Relaxed structures from a DFT study of interstitial C in BeO (P63mc)

They can include metastable forms and reference structures, such as a clean host or a free molecule. Learned potentials proposed many of the starting structures, and made any amorphous part.

A periodic cell (Be52CO52, charge +1, net moment 1 μB), relaxed in HSE06 with forces of up to 0.42 eV/Å left:
105
Lattice="6.7271 6.991 0 -2.6908 9.3213 0 4.0363 2.3303 8.741" pbc="T T T"
Be 4.042 8.553 0.001
Be -0.004 10.869 0.003
Be 2.693 10.875 0
Be 1.341 13.197 0
Be 4.027 13.216 0.003
O 6.729 9.037 1.227
O 1.377 3.956 1.643
O 0.012 6.203 1.645
O 5.356 10.955 1.643
O 4.018 3.844 1.653
O 5.328 6.131 1.652
O 2.703 6.23 1.655
O -1.299 8.462 1.652
O 1.345 8.543 1.654
O 4.035 8.529 1.672
O 0.005 10.839 1.675
O 2.703 10.867 1.653
O 4.017 13.212 1.655
C 6.73 8.101 1.958
Be 2.685 3.087 2.196
Be 3.996 5.369 2.188
Be 1.374 5.482 2.184
Be 0.038 7.713 2.192
Be 2.665 7.779 2.189
Be 1.386 10.094 2.194
Be 4.043 10.104 2.194
Be 6.728 10.429 2.224
Be 2.686 12.417 2.19
Be 5.356 12.481 2.187
Be 4.03 14.733 2.198
Be 5.116 7.555 2.348
Be -1.082 9.878 2.36
O 2.688 3.094 3.845
O 1.341 5.43 3.83
O 4.026 5.422 3.841
O 0.007 7.754 3.845
O 2.684 7.77 3.835
O 1.357 10.092 3.843
O 4.044 10.095 3.839
O 6.728 10.085 3.797
O 2.69 12.424 3.842
O 5.385 12.426 3.836
O 4.039 14.755 3.841
O 5.325 7.737 3.923
O 8.129 7.726 3.936
Be 1.357 3.884 4.374
Be 4.034 3.874 4.369
Be 2.676 6.219 4.362
Be 5.383 6.179 4.402
Be 1.344 8.54 4.383
Be 6.729 8.522 4.401
Be 4.003 8.555 4.414
Be 0.035 10.873 4.414
Be 2.697 10.87 4.371
Be 5.369 10.876 4.382
Be 4.039 13.198 4.371
Be 6.73 13.197 4.381
Be 5.39 15.489 4.427
O 4.035 3.89 6.032
O 2.669 6.236 5.99
O 5.403 6.22 6.013
O 9.427 8.544 6.04
O 1.336 8.552 6.027
O 4.027 8.554 6.04
O 6.733 8.553 6.021
O 2.694 10.871 6.016
O 5.386 10.875 6.019
O 8.067 10.878 6.009
O 4.043 13.203 6.015
O 6.726 13.204 6.027
O 5.382 15.519 6.051
Be 2.666 3.097 6.523
Be 4.03 5.502 6.468
Be 2.717 12.414 6.517
Be 8.069 12.435 6.548
Be 2.678 7.784 6.555
Be 5.383 7.78 6.551
Be 8.074 7.759 6.563
Be 1.351 10.098 6.566
Be 4.04 10.103 6.56
Be 6.727 10.105 6.56
Be 5.386 12.429 6.561
Be 4.038 14.748 6.568
Be 6.731 14.754 6.573
O 4.032 5.549 8.063
O 6.715 5.432 8.218
O 2.681 7.798 8.2
O 5.392 7.795 8.195
O 8.067 7.765 8.207
O 4.043 10.11 8.203
O 6.739 10.11 8.208
O 9.414 10.105 8.175
O 2.691 12.432 8.172
O 5.38 12.432 8.214
O 8.082 12.433 8.207
O 6.727 14.758 8.219
O 8.071 17.101 8.217
Be 4.035 3.97 8.321
Be 5.39 6.256 8.701
Be 9.407 8.534 8.728
Be 4.039 8.558 8.728
Be 6.732 8.559 8.737
Be 2.698 10.866 8.729
Be 5.387 10.88 8.738
Be 9.406 13.251 8.701

A periodic cell (Be52CO52, charge -1, net moment 1 μB), relaxed in HSE06 with forces of up to 0.23 eV/Å left:
105
Lattice="6.7271 6.991 0 -2.6908 9.3213 0 4.0363 2.3303 8.741" pbc="T T T"
Be 5.37 6.221 0.018
Be 1.355 8.549 0.004
Be 4.055 8.55 0.016
Be -1.34 8.555 0.021
Be -0.026 10.868 0.023
Be 2.695 10.872 0.009
Be 1.334 13.202 0.009
Be 4.029 13.223 0.02
O 0.017 2.138 1.124
O 1.404 3.987 1.646
O 5.332 10.988 1.643
O 4.017 3.841 1.659
O 5.304 6.111 1.66
O 0.014 6.207 1.652
O 2.697 6.238 1.659
O -1.278 8.442 1.661
O 1.348 8.543 1.66
O 4.009 8.545 1.665
O 0.034 10.844 1.671
O 2.703 10.871 1.657
O 4.016 13.225 1.665
C 6.728 8.172 2.074
Be 6.73 10.319 2.113
Be 2.669 3.08 2.187
Be 3.998 5.38 2.189
Be 1.37 5.477 2.188
Be 0.032 7.724 2.2
Be 2.681 7.782 2.191
Be 1.375 10.095 2.197
Be 4.058 10.1 2.189
Be 2.688 12.424 2.188
Be 5.359 12.482 2.194
Be 4.028 14.782 2.192
Be 5.202 7.621 2.323
Be -1.168 9.943 2.343
O 2.683 3.077 3.844
O 1.343 5.43 3.838
O 4.009 5.397 3.846
O 2.668 7.769 3.844
O 4.048 10.09 3.844
O 6.727 10.134 3.781
O 2.692 12.419 3.842
O 5.38 12.434 3.848
O 4.039 14.756 3.849
O 0.017 7.731 3.861
Be 6.731 8.465 3.897
O 1.377 10.088 3.852
O 5.247 7.682 3.961
O 5.516 16.988 3.981
Be 1.34 3.865 4.363
Be 4.022 3.859 4.368
Be 2.672 6.215 4.357
Be 5.368 6.175 4.404
Be 1.341 8.537 4.386
Be 4.004 8.537 4.422
Be 0.036 10.853 4.428
Be 2.708 10.863 4.374
Be 5.391 10.862 4.371
Be 4.037 13.203 4.372
Be 6.733 13.187 4.385
Be 5.404 15.485 4.439
O 4.034 3.883 6.015
O 2.661 6.239 5.981
O 5.411 6.204 6.012
O 1.333 8.552 6.037
O 2.697 10.868 6.021
O 5.385 10.873 6.021
O 8.07 10.878 6.009
O 4.042 13.196 6.018
O 6.724 13.198 6.035
O 6.737 8.548 6.074
O 9.44 8.544 6.056
O 4.015 8.555 6.054
O 5.385 15.499 6.072
Be 2.673 3.098 6.541
Be 4.032 5.497 6.457
Be 5.415 7.788 6.53
Be 8.048 7.774 6.547
Be 6.732 10.066 6.545
Be 2.705 12.416 6.535
Be 2.679 7.782 6.566
Be 1.35 10.102 6.583
Be 4.044 10.101 6.568
Be 5.384 12.419 6.566
Be 8.071 12.424 6.55
Be 4.034 14.744 6.575
Be 6.729 14.751 6.585
O 4.024 5.598 8.009
O 6.713 5.429 8.22
O 2.674 7.806 8.208
O 5.389 7.797 8.203
O 8.072 7.759 8.218
O 4.046 10.111 8.209
O 6.737 10.116 8.217
O 9.406 10.1 8.169
O 2.697 12.423 8.162
O 5.381 12.433 8.217
O 8.081 12.436 8.204
O 6.727 14.757 8.229
O 8.073 17.102 8.229
Be 4.031 4.005 8.452
Be 5.374 6.246 8.71
Be 4.043 8.557 8.735
Be 6.732 8.557 8.732
Be 9.418 13.239 8.713

A periodic cell (Be52CO52, charge -2), relaxed in HSE06 with forces of up to 0.29 eV/Å left:
105
Lattice="6.7271 6.991 0 -2.6908 9.3213 0 4.0363 2.3303 8.741" pbc="T T T"
Be -0.018 1.562 0.045
Be 2.675 6.233 0.043
Be 1.347 8.546 0.028
Be 4.027 8.562 0.012
Be 2.678 10.881 0.03
Be 1.356 13.193 0.038
Be -0.01 6.238 0.057
Be 0.009 10.876 0.054
Be 5.361 10.884 0.066
O 5.378 6.223 1.641
O -1.304 8.578 1.595
O 4.037 13.169 1.595
O 4.05 3.89 1.679
O -0.024 6.236 1.701
O 2.688 6.242 1.676
O 1.353 8.55 1.683
O 6.731 8.539 1.679
O 4.027 8.567 1.658
O 0 10.864 1.707
O 2.679 10.884 1.685
O 5.363 10.889 1.706
O 1.344 3.892 1.813
Be 4.104 14.73 2.033
Be 2.66 3.129 2.203
Be 1.337 5.413 2.2
Be 4.001 5.431 2.164
Be 0.002 7.779 2.211
Be 2.693 7.776 2.217
Be 5.379 7.806 2.165
Be -1.347 10.103 2.208
Be 1.34 10.106 2.223
Be 4.03 10.116 2.22
Be 6.756 10.121 2.204
Be 2.691 12.445 2.203
Be 5.374 12.435 2.221
O 4.218 14.675 3.552
O 3.992 5.442 3.772
O 5.366 7.802 3.78
O 2.701 3.103 3.883
O 1.331 5.458 3.872
O 0.031 7.783 3.857
O 2.697 7.782 3.862
O 8.064 7.762 3.857
O 1.348 10.11 3.87
O 4.022 10.121 3.859
O 6.708 10.093 3.88
O 5.388 12.421 3.862
O 2.697 12.458 3.853
Be 5.455 6.176 3.979
Be 1.339 3.89 4.37
Be 4.038 3.923 4.402
Be 2.684 6.218 4.398
Be 6.706 8.535 4.397
Be 1.354 8.553 4.408
Be 4.039 8.557 4.401
Be -0.011 10.883 4.401
Be 2.686 10.909 4.402
Be 5.381 10.884 4.4
Be 6.722 13.214 4.396
Be 4.036 13.264 4.393
Be 5.36 15.519 4.373
O 5.895 5.851 5.313
O 3.986 3.881 6.042
O 2.569 6.219 6.032
O 9.398 8.544 6.049
O 1.364 8.558 6.049
O 6.731 8.59 6.036
O 3.989 8.67 6.026
O 2.66 10.922 6.045
O 8.056 10.887 6.044
O 6.698 13.208 6.05
O 5.464 15.544 6.046
O 5.388 10.881 6.051
O 4.073 13.124 6.067
C 5.219 6.312 6.442
Be 4.053 14.759 6.542
Be 2.671 3.105 6.566
Be 8.036 7.748 6.575
Be 2.736 7.759 6.564
Be 1.336 10.111 6.564
Be 6.729 10.108 6.572
Be 4.01 10.159 6.571
Be 5.376 12.418 6.596
Be 8.023 12.439 6.576
Be 2.678 12.493 6.578
Be 6.746 14.766 6.575
Be 3.874 5.42 6.682
Be 5.338 7.921 6.663
Be 5.43 6.184 8.09
O 2.706 7.771 8.22
O 8.058 7.764 8.233
O 4.028 10.133 8.22
O 6.732 10.119 8.231
O 9.396 10.087 8.227
O 8.04 12.44 8.239
O 2.679 12.459 8.228
O 6.75 14.754 8.222
O 8.07 17.098 8.215
O 3.907 5.391 8.336
O 6.84 5.372 8.326
O 5.363 7.9 8.324
O 5.39 12.41 8.254
Be 9.397 8.545 8.736
Be 2.702 10.912 8.722
Be 8.085 15.518 8.718

A periodic cell (Be52CO52, net moment 2 μB), relaxed in HSE06 with forces of up to 0.24 eV/Å left:
105
Lattice="6.7271 6.991 0 -2.6908 9.3213 0 4.0363 2.3303 8.741" pbc="T T T"
Be 5.373 6.217 0.005
Be -1.341 8.549 0.011
Be 4.05 8.549 0.007
Be -0.014 10.867 0.015
Be 2.694 10.874 0.004
Be 1.335 13.198 0.001
Be 4.027 13.221 0.012
O 6.724 9.104 1.19
O 1.394 3.976 1.639
O 0.016 6.203 1.647
O 5.337 10.977 1.64
O 4.017 3.838 1.653
O 5.308 6.111 1.658
O 2.698 6.232 1.655
O -1.279 8.437 1.661
O 1.353 8.54 1.655
O 4.031 8.53 1.671
O 0.01 10.835 1.677
O 2.7 10.864 1.654
O 4.017 13.217 1.658
C 6.733 8.144 2.016
Be 2.674 3.084 2.188
Be 3.994 5.368 2.187
Be 1.369 5.476 2.184
Be 0.04 7.714 2.196
Be 2.677 7.777 2.19
Be 1.379 10.092 2.194
Be 4.053 10.103 2.191
Be 6.726 10.36 2.159
Be 2.689 12.418 2.186
Be 5.357 12.481 2.189
Be 4.029 14.755 2.193
Be 5.168 7.568 2.333
Be -1.134 9.887 2.346
O 2.685 3.082 3.842
O 1.343 5.434 3.832
O 4.016 5.408 3.842
O 2.675 7.768 3.838
O 1.37 10.09 3.845
O 4.046 10.09 3.841
O 6.728 10.119 3.791
O 2.69 12.421 3.84
O 5.381 12.435 3.841
O 4.038 14.756 3.845
O 0.015 7.74 3.853
O 5.284 7.705 3.937
O 8.17 7.693 3.953
Be 6.729 8.508 4.277
Be 1.348 3.879 4.364
Be 4.027 3.865 4.368
Be 2.675 6.216 4.36
Be 5.373 6.175 4.401
Be 1.342 8.539 4.385
Be 4.002 8.543 4.412
Be 0.037 10.86 4.416
Be 2.705 10.868 4.372
Be 5.383 10.874 4.37
Be 4.036 13.201 4.371
Be 6.732 13.192 4.384
Be 5.398 15.486 4.429
O 4.033 3.887 6.021
O 2.668 6.237 5.987
O 5.405 6.211 6.011
O 6.734 8.549 5.997
O 9.435 8.546 6.045
O 1.334 8.552 6.032
O 4.02 8.556 6.042
O 2.694 10.872 6.019
O 5.385 10.876 6.018
O 8.071 10.879 6.007
O 4.041 13.199 6.018
O 6.727 13.201 6.031
O 5.382 15.509 6.058
Be 2.674 3.101 6.537
Be 4.031 5.495 6.469
Be 5.392 7.781 6.532
Be 8.069 7.764 6.547
Be 6.731 10.092 6.542
Be 2.706 12.419 6.532
Be 8.072 12.43 6.55
Be 2.679 7.783 6.559
Be 1.351 10.101 6.575
Be 4.04 10.104 6.563
Be 5.384 12.426 6.562
Be 4.034 14.745 6.571
Be 6.728 14.752 6.579
O 4.029 5.575 8.041
O 6.713 5.43 8.218
O 2.678 7.808 8.201
O 5.397 7.804 8.187
O 8.066 7.766 8.203
O 4.045 10.114 8.204
O 6.739 10.109 8.202
O 9.413 10.108 8.176
O 2.691 12.435 8.175
O 5.381 12.431 8.214
O 8.082 12.434 8.206
O 6.727 14.758 8.222
O 8.072 17.104 8.224
Be 4.034 3.994 8.439
Be 5.384 6.259 8.702
Be 4.042 8.561 8.729
Be 6.735 8.559 8.736
Be 5.39 10.878 8.74
Be 9.411 13.255 8.707

A periodic cell (Be52CO52), relaxed in HSE06 with forces of up to 0.17 eV/Å left:
105
Lattice="6.7271 6.991 0 -2.6908 9.3213 0 4.0363 2.3303 8.741" pbc="T T T"
Be 5.372 6.21 0.003
Be -1.34 8.545 0.006
Be 1.352 8.551 0.001
Be 4.055 8.552 0.011
Be -0.018 10.868 0.018
Be 2.693 10.875 0.006
Be 1.338 13.197 0.005
Be 4.027 13.22 0.011
O 6.729 9.096 1.17
O 1.389 3.976 1.643
O 0.017 6.205 1.646
O 5.345 10.976 1.644
O 4.013 3.841 1.655
O 5.315 6.109 1.654
O 2.699 6.232 1.653
O -1.288 8.439 1.656
O 1.352 8.54 1.654
O 4.026 8.535 1.667
O 0.015 10.84 1.675
O 2.702 10.866 1.656
O 4.017 13.21 1.658
C 6.73 8.11 1.984
Be 2.674 3.081 2.188
Be 3.998 5.375 2.187
Be 1.371 5.479 2.185
Be 0.036 7.72 2.192
Be 2.682 7.78 2.188
Be 1.373 10.093 2.191
Be 4.052 10.098 2.188
Be 6.728 10.356 2.156
Be 2.684 12.418 2.185
Be 5.361 12.481 2.188
Be 4.028 14.747 2.19
Be 5.188 7.589 2.333
Be -1.154 9.912 2.348
O 2.686 3.087 3.844
O 1.341 5.432 3.833
O 4.02 5.413 3.843
O 2.678 7.769 3.839
O 1.363 10.089 3.845
O 4.043 10.095 3.841
O 6.728 10.085 3.787
O 2.693 12.42 3.838
O 5.383 12.429 3.84
O 4.041 14.754 3.841
O 0.013 7.745 3.851
O 5.307 7.723 3.952
O 8.15 7.708 3.968
Be 1.35 3.875 4.36
Be 4.031 3.867 4.366
Be 2.676 6.217 4.358
Be 5.379 6.181 4.397
Be 1.343 8.539 4.384
Be 4.006 8.546 4.41
Be 6.731 8.506 4.357
Be 0.033 10.863 4.415
Be 2.698 10.867 4.371
Be 5.378 10.869 4.368
Be 4.037 13.201 4.371
Be 6.73 13.194 4.383
Be 5.397 15.49 4.428
O 4.033 3.887 6.018
O 2.666 6.237 5.983
O 5.405 6.215 6.01
O 9.432 8.547 6.046
O 1.336 8.552 6.032
O 4.023 8.554 6.043
O 6.733 8.554 6.011
O 2.695 10.871 6.018
O 5.387 10.872 6.016
O 8.069 10.875 6.004
O 4.041 13.198 6.016
O 6.727 13.2 6.032
O 5.382 15.511 6.061
Be 2.675 3.101 6.538
Be 4.03 5.496 6.463
Be 5.389 7.779 6.544
Be 2.706 12.417 6.53
Be 8.073 12.429 6.55
Be 2.678 7.782 6.559
Be 8.072 7.763 6.556
Be 1.35 10.102 6.571
Be 4.039 10.102 6.561
Be 6.731 10.1 6.556
Be 5.384 12.425 6.561
Be 4.034 14.745 6.569
Be 6.73 14.752 6.575
O 4.03 5.579 8.033
O 6.715 5.432 8.216
O 2.677 7.804 8.201
O 5.393 7.8 8.193
O 8.066 7.763 8.204
O 4.045 10.112 8.202
O 6.739 10.111 8.207
O 9.413 10.101 8.175
O 2.691 12.429 8.17
O 5.38 12.433 8.213
O 8.081 12.437 8.206
O 6.727 14.759 8.219
O 8.072 17.1 8.218
Be 4.034 4.002 8.421
Be 5.383 6.252 8.705
Be 4.039 8.56 8.731
Be 6.734 8.559 8.737
Be 9.412 13.248 8.707

A periodic cell (Be52CO52, charge +4), relaxed in DD-RSH-CAM with forces of up to 0.22 eV/Å left:
105
Lattice="6.7271 6.991 0 -2.6908 9.3213 0 4.0363 2.3303 8.741" pbc="T T T"
Be 1.352 3.879 0.016
Be 0.006 6.184 0.018
Be 2.687 6.207 0.017
Be 1.326 8.546 0.02
Be 2.697 10.885 0.005
Be 5.384 10.876 0.004
Be 1.35 13.196 0.008
Be -1.207 10 1.321
Be 5.281 7.685 1.363
O 5.378 6.144 1.587
O -1.336 8.459 1.564
O 4.029 8.556 1.612
O 0.039 10.881 1.588
O 4.027 13.171 1.64
O 1.343 3.871 1.681
O 4.027 3.872 1.667
O 0.009 6.193 1.665
O 2.706 6.216 1.663
O 1.335 8.54 1.659
O 2.699 10.861 1.661
O 5.398 10.861 1.672
O 6.771 8.283 1.959
Be 4.038 14.688 2.13
Be 2.695 3.098 2.172
Be 4.028 5.421 2.175
Be 1.37 5.471 2.195
Be 0.01 7.742 2.174
Be 2.686 7.768 2.171
Be 1.355 10.085 2.17
Be 4.038 10.098 2.181
Be 2.683 12.407 2.169
Be 5.371 12.451 2.181
Be 6.731 10.385 2.296
C 6.833 7.887 3.171
O 1.366 5.453 3.849
O 7.914 7.725 3.772
O -0.021 7.768 3.831
O 2.686 7.787 3.83
O 5.744 7.786 3.837
O 1.325 10.108 3.841
O 5.374 12.442 3.838
O 4.037 14.712 3.821
O 2.693 3.12 3.87
O 4.064 5.45 3.863
O 4.029 10.105 3.85
O 6.718 10.183 3.898
O 2.672 12.433 3.864
Be 4.043 3.9 4.302
Be 1.378 3.954 4.422
Be 5.418 6.054 4.436
Be 2.694 6.238 4.382
Be 1.296 8.537 4.37
Be 2.675 10.897 4.363
Be 0.155 10.973 4.42
Be 5.323 10.966 4.409
Be 4.037 13.173 4.368
Be 6.74 13.201 4.377
Be 5.373 15.349 4.434
Be 3.758 8.696 4.465
Be 6.492 8.94 4.766
O 2.697 6.225 6.019
O 5.388 6.221 6.018
O 1.34 8.535 6.007
O 4.043 8.542 6
O 9.397 8.542 6.007
O 2.694 10.864 6.024
O 5.382 10.878 6.033
O 4.034 13.199 6.032
O 6.731 13.206 6.016
O 5.37 15.526 6.013
O 8.075 10.883 6.066
O 4.035 3.858 6.244
O 6.711 8.594 6.175
Be 1.349 10.058 6.533
Be 9.351 10.062 6.518
Be 2.757 12.38 6.481
Be 4.028 5.525 6.553
Be 8.068 7.734 6.578
Be 2.669 7.76 6.572
Be 5.357 7.753 6.626
Be 4.054 10.094 6.571
Be 5.405 12.439 6.561
Be 8.075 12.464 6.564
Be 6.731 14.744 6.566
Be 4.039 14.758 6.575
Be 6.716 10.173 6.67
Be 4.047 3.901 8.071
O 4.042 5.454 8.202
O 6.731 5.451 8.198
O 5.38 7.749 8.234
O 8.067 7.745 8.195
O 2.698 7.751 8.207
O 4.051 10.062 8.186
O 6.711 10.116 8.247
O 5.404 12.425 8.194
O 8.077 12.452 8.204
O 6.72 14.75 8.207
O 8.068 17.035 8.155
O 9.421 10.088 8.371
O 2.7 12.41 8.362
Be 9.423 8.392 8.686
Be 2.69 10.706 8.671
Be 7.968 10.961 8.72
Be 4.159 13.273 8.686
Be 8.071 15.479 8.728

A periodic cell (Be52CO52, charge +3, net moment 1 μB), relaxed in DD-RSH-CAM with forces of up to 0.25 eV/Å left:
105
Lattice="6.7271 6.991 0 -2.6908 9.3213 0 4.0363 2.3303 8.741" pbc="T T T"
Be 1.348 3.885 0.021
Be 0.005 6.191 0.018
Be 2.681 6.209 0.013
Be 1.331 8.545 0.013
Be 2.699 10.89 0.009
Be 5.385 10.883 0.012
Be 1.349 13.198 0.015
Be 4.037 13.159 0
Be 5.302 7.721 1.374
Be -1.258 10.045 1.355
O 5.373 6.166 1.579
O -1.334 8.49 1.565
O 4.017 8.558 1.601
O 0.027 10.885 1.598
O 1.336 3.863 1.679
O 4.027 3.879 1.672
O 0.004 6.206 1.663
O 2.698 6.213 1.657
O 1.338 8.543 1.654
O 2.696 10.869 1.664
O 5.403 10.852 1.672
O 4.034 13.188 1.653
O 6.738 8.41 1.961
Be 2.688 3.107 2.179
Be 4.028 5.433 2.177
Be 1.351 5.454 2.193
Be 0.008 7.757 2.18
Be 2.684 7.763 2.175
Be 1.351 10.085 2.175
Be 4.042 10.103 2.183
Be 2.69 12.419 2.18
Be 5.383 12.436 2.191
Be 4.041 14.732 2.168
Be 6.732 10.219 2.281
C 6.748 7.685 3.111
O 1.36 5.458 3.847
O -0.021 7.781 3.834
O 2.709 7.786 3.828
O 1.317 10.107 3.837
O 4.037 10.103 3.841
O 5.378 12.43 3.845
O 2.693 3.121 3.868
O 4.061 5.445 3.861
O 5.634 7.769 3.887
O 7.855 7.784 3.898
O 6.731 10.161 3.912
O 2.675 12.426 3.868
O 4.037 14.705 3.854
Be 4.045 3.896 4.31
Be 1.358 3.948 4.405
Be 5.411 6.12 4.425
Be 2.695 6.236 4.37
Be 1.32 8.54 4.365
Be 3.904 8.639 4.408
Be 0.088 10.944 4.385
Be 2.683 10.879 4.361
Be 5.361 10.925 4.407
Be 4.043 13.175 4.375
Be 6.73 13.208 4.373
Be 5.37 15.42 4.429
Be 6.717 8.787 4.672
O 2.696 6.227 6.013
O 5.389 6.22 6.029
O 1.344 8.537 6.005
O 4.048 8.54 6
O 9.395 8.539 6.006
O 2.691 10.863 6.024
O 5.378 10.886 6.04
O 4.033 13.198 6.043
O 6.729 13.211 6.018
O 5.377 15.53 6.029
O 8.077 10.887 6.06
O 4.034 3.859 6.234
O 6.722 8.59 6.161
Be 2.62 3.069 6.507
Be 4.031 5.532 6.546
Be 1.347 10.061 6.53
Be 2.757 12.378 6.482
Be 8.063 7.74 6.593
Be 2.682 7.77 6.561
Be 5.368 7.769 6.61
Be 4.056 10.087 6.559
Be 6.706 10.152 6.637
Be 5.402 12.435 6.561
Be 8.073 12.465 6.557
Be 4.041 14.762 6.573
Be 6.732 14.75 6.567
Be 4.041 3.906 8.066
O 4.039 5.455 8.197
O 6.729 5.452 8.204
O 8.067 7.747 8.207
O 2.697 7.759 8.209
O 5.377 7.753 8.232
O 4.048 10.071 8.188
O 6.712 10.116 8.235
O 5.402 12.43 8.202
O 8.077 12.456 8.2
O 6.721 14.755 8.214
O 8.069 17.046 8.161
O 9.419 10.094 8.355
O 2.695 12.423 8.357
Be 9.421 8.404 8.693
Be 2.691 10.726 8.678
Be 7.966 10.961 8.711
Be 4.152 13.273 8.695

A periodic cell (Be52CO52, charge +2), relaxed in DD-RSH-CAM with forces of up to 0.25 eV/Å left:
105
Lattice="6.7271 6.991 0 -2.6908 9.3213 0 4.0363 2.3303 8.741" pbc="T T T"
Be 0.003 1.537 0.028
Be 1.328 3.867 0.032
Be 0.035 6.189 0.039
Be 2.686 6.217 0.036
Be 5.383 6.213 0.023
Be -1.325 8.545 0.03
Be 1.356 8.521 0.043
Be 4.036 8.519 0.036
Be -0.007 10.861 0.027
Be 5.392 10.851 0.035
Be 2.691 12.612 1.423
O 3.968 3.949 1.568
O 4.112 13.261 1.577
O 1.344 3.868 1.685
O 0.009 6.191 1.691
O 2.68 6.226 1.687
O 5.388 6.202 1.673
O 4.032 8.545 1.692
O 6.732 8.532 1.682
O -1.322 8.553 1.684
O 1.354 8.551 1.7
O 0.019 10.866 1.691
O 5.37 10.853 1.699
Be 2.69 3.111 2.197
Be 1.35 5.422 2.218
Be 4.023 5.465 2.201
Be -0.01 7.73 2.221
Be 5.405 7.734 2.217
Be 2.69 7.754 2.238
Be -1.356 10.094 2.222
Be 6.753 10.077 2.223
O 2.692 11.199 2.21
Be 5.394 12.417 2.199
Be 4.061 14.782 2.199
Be 1.18 9.986 2.335
Be 4.208 9.975 2.335
C 2.696 11.651 3.46
O 2.696 12.88 3.624
O 2.734 3.09 3.857
O 1.333 5.405 3.887
O 4 5.48 3.863
O -0.02 7.687 3.895
O 2.684 7.73 3.891
O 5.414 7.709 3.864
O 8.085 7.764 3.874
O 1.249 9.911 3.933
O 4.143 9.905 3.929
O 6.747 10.072 3.87
O 5.352 12.39 3.875
O 4.085 14.798 3.865
Be 1.347 3.846 4.396
Be 3.919 4.005 4.438
Be 2.674 6.205 4.405
Be 5.396 6.2 4.401
Be 1.309 8.416 4.437
Be 4.091 8.409 4.442
Be 6.736 8.517 4.404
Be -0.009 10.842 4.439
Be 5.408 10.805 4.438
Be 6.72 13.146 4.387
Be 4.155 13.32 4.425
Be 5.398 15.55 4.398
Be 2.704 10.448 4.554
O 4.045 3.86 6.033
O 5.388 6.185 6.049
O 8.083 10.841 6.045
O 4.028 13.178 6.018
O 2.697 6.177 6.055
O 1.341 8.49 6.096
O 4.049 8.487 6.078
O 6.727 8.524 6.051
O 9.426 8.527 6.064
O 2.704 10.79 6.091
O 5.386 10.838 6.066
O 5.39 15.521 6.068
O 6.719 13.184 6.162
Be 6.718 14.779 6.517
Be 2.697 3.08 6.595
Be 4.052 5.418 6.596
Be 2.717 7.717 6.597
Be 5.399 7.734 6.602
Be 8.068 7.776 6.579
Be 4.06 10.036 6.63
Be 1.336 10.073 6.609
Be 6.737 10.067 6.595
Be 2.686 12.387 6.575
Be 5.323 12.363 6.557
Be 8.132 12.364 6.555
Be 4.019 14.74 6.577
O 4.032 5.418 8.241
O 6.704 5.412 8.21
O 2.728 7.735 8.23
O 5.4 7.744 8.247
O 8.067 7.78 8.21
O 6.73 10.092 8.246
O 9.42 10.09 8.24
O 2.701 12.414 8.227
O 5.372 12.407 8.223
O 8.08 12.406 8.228
Be 6.727 13.161 8.208
O 8.083 17.093 8.224
O 4.055 10.072 8.263
O 6.729 14.733 8.398
Be 5.253 15.595 8.701
Be 8.212 15.585 8.71

A periodic cell (Be52CO52, charge +1, net moment 1 μB), relaxed in DD-RSH-CAM with forces of up to 0.17 eV/Å left:
105
Lattice="6.7271 6.991 0 -2.6908 9.3213 0 4.0363 2.3303 8.741" pbc="T T T"
Be -0.003 10.869 0.003
Be 2.693 10.876 0.002
Be 1.34 13.195 0.001
Be 4.026 13.215 0.003
O 6.728 9.046 1.224
O 1.373 3.959 1.645
O 0.012 6.206 1.648
O 5.359 10.957 1.645
O 4.017 3.846 1.656
O 5.326 6.133 1.657
O 2.7 6.23 1.656
O -1.298 8.462 1.657
O 1.348 8.541 1.656
O 4.034 8.528 1.673
O 0.006 10.839 1.679
O 2.703 10.865 1.656
O 4.019 13.211 1.657
C 6.729 8.112 1.946
Be 2.686 3.09 2.196
Be 3.997 5.37 2.187
Be 1.374 5.482 2.183
Be 0.036 7.713 2.19
Be 2.666 7.778 2.19
Be 1.386 10.093 2.192
Be 4.043 10.105 2.197
Be 6.728 10.438 2.225
Be 2.687 12.417 2.188
Be 5.355 12.48 2.186
Be 4.029 14.73 2.201
Be 5.115 7.556 2.346
Be -1.083 9.878 2.357
O 2.688 3.092 3.846
O 1.341 5.432 3.831
O 4.026 5.419 3.842
O 0.007 7.752 3.845
O 2.682 7.771 3.837
O 1.359 10.092 3.842
O 4.043 10.095 3.841
O 6.728 10.086 3.795
O 2.69 12.423 3.841
O 5.384 12.428 3.837
O 4.04 14.755 3.843
O 5.325 7.734 3.918
O 8.131 7.723 3.93
Be 1.358 3.885 4.373
Be 4.034 3.872 4.369
Be 2.677 6.219 4.361
Be 5.383 6.179 4.402
Be 1.342 8.541 4.384
Be 6.73 8.521 4.404
Be 4.005 8.552 4.412
Be 0.034 10.869 4.414
Be 2.697 10.87 4.372
Be 5.368 10.878 4.381
Be 4.038 13.198 4.373
Be 6.729 13.197 4.383
Be 5.392 15.49 4.427
O 4.034 3.89 6.033
O 2.669 6.236 5.988
O 5.401 6.22 6.01
O 9.426 8.544 6.04
O 1.338 8.551 6.029
O 4.027 8.554 6.037
O 6.732 8.553 6.021
O 2.695 10.87 6.018
O 5.387 10.874 6.019
O 8.067 10.878 6.008
O 4.043 13.202 6.017
O 6.727 13.202 6.029
O 5.381 15.518 6.051
Be 2.665 3.096 6.524
Be 4.029 5.504 6.468
Be 2.717 12.412 6.516
Be 8.07 12.434 6.548
Be 2.679 7.784 6.555
Be 5.382 7.779 6.551
Be 8.074 7.758 6.563
Be 1.35 10.098 6.565
Be 4.04 10.102 6.56
Be 6.728 10.105 6.56
Be 5.387 12.429 6.559
Be 4.037 14.749 6.567
Be 6.73 14.753 6.572
O 4.032 5.547 8.059
O 6.715 5.431 8.218
O 2.68 7.799 8.201
O 5.392 7.795 8.196
O 8.068 7.764 8.208
O 4.043 10.11 8.204
O 6.738 10.109 8.21
O 9.419 10.107 8.175
O 2.689 12.434 8.171
O 5.381 12.432 8.213
O 8.081 12.433 8.209
O 6.726 14.758 8.218
O 8.071 17.1 8.219
Be 4.036 3.972 8.316
Be 5.391 6.256 8.698
Be 9.407 8.532 8.729
Be 4.039 8.558 8.729
Be 6.733 8.558 8.737
Be 2.699 10.865 8.729
Be 5.386 10.881 8.738
Be 8.078 10.882 8.739
Be 9.406 13.252 8.698
